Simulation summary

Ru₁₆Si₁₅Sb [#225] | r²SCAN | shear modulus: 119 GPa | Young's modulus: 310 GPa
DyAg16Ga8Al7Te32 [I-4] | r2SCAN+rVV10 | density: 5.69 g/cm³ | energy above competing phases: 19 meV/atom
WMgYNaO₆ [#4] | an optimally tuned hybrid with spin-orbit coupling | calculated band gap: 5.84 eV
CuCo₃Dy₃ [#63] | r²SCAN | volume: 18.3 Å³ per atom
HfMgO₃ [#161] | DD-RSH-CAM with spin-orbit coupling | calculated band gap: 8.30 eV
(211)-oriented CuPtNb₆ surface [#200] | r²SCAN | work function: 3.95 eV
BeZnSe₂ [#122] | HSE | energy of the cheapest swap of two unlike atoms: 0.23 eV
KMgSbTe3 [P21/m] | r²SCAN | electronic permittivity by r2SCAN: 8.37
VHg₃O₂F₆ [#166] | HSE | calculated least direct gap: 2.52 eV | calculated band gap with spin-orbit coupling: 2.51 eV
CaAl2Si2-type BaCd2As2 [P-3m1] | r²SCAN | volume: 27.7 Å³ per atom
(110)-oriented VNb₃ surface [#63] | r²SCAN | work function: 3.70 eV
Al15Ge16WO48 [P312] | r²SCAN | energy of formation: -2.38 eV per atom
La₃SiCl₃ [#214] | r²SCAN | volume: 30.7 Å³ per atom
AlIn₇Sb₈ [#216], Sn atom occupying a Sb lattice site (SnSb) | the study of a defect (r2SCAN+rVV10, against HSE06's band edges) | defect's formation energy in mid-gap, under the growth that favours it: 0.39 eV | defect's formation energy in mid-gap on its cheapest site, under the growth that favours it: 0.39 eV
half-Heusler MnPdSb [F-43m] | r²SCAN | volume: 19.9 Å³ per atom [lab value: volume 20.16 Å³/atom (diffraction)]
Cu15Zn4In [P4/mmm] | r²SCAN | volume: 12.3 Å³ per atom
TiBe12 [I4/mmm], (111) surface | r²SCAN | surface energy: 2.41 J/m²
InAlTe3 [Cc] | HSE | calculated least direct gap: 1.81 eV | calculated band gap with spin-orbit coupling: 1.42 eV
TiMoN2 [P-6m2] | r²SCAN | density: 7.35 g/cm³ | cohesive energy: 6.05 eV/atom | states at Fermi level: 0.443 per eV per atom
Ruddlesden–Popper Ti₃Sr₄O₁₀, start: r²SCAN | G0W0@r2SCAN | least direct gap by G0W0 from r2SCAN: 4.11 eV | excess of the least direct gap over the band gap by G0W0 from r2SCAN: 0.43 eV
Li3Pd [Fm-3m], neutral Pd vacancy | r2SCAN with the RPA's correction | energy of a vacancy of Pd with the RPA's correction: 1.36 eV
Zn2Sn2SbP3 [C2], interstitial Na | r2SCAN+rVV10, against HSE06's band edges | defect's donor level, below the conduction-band bottom: 0.03 eV | defect's deepest level, from the nearer band edge: 0.03 eV
AgCuY₂ [#123] | r²SCAN | volume: 22.3 Å³ per atom
CsKGeS3 [C2/m] | r2SCAN+rVV10 | energy of formation: -1.14 eV per atom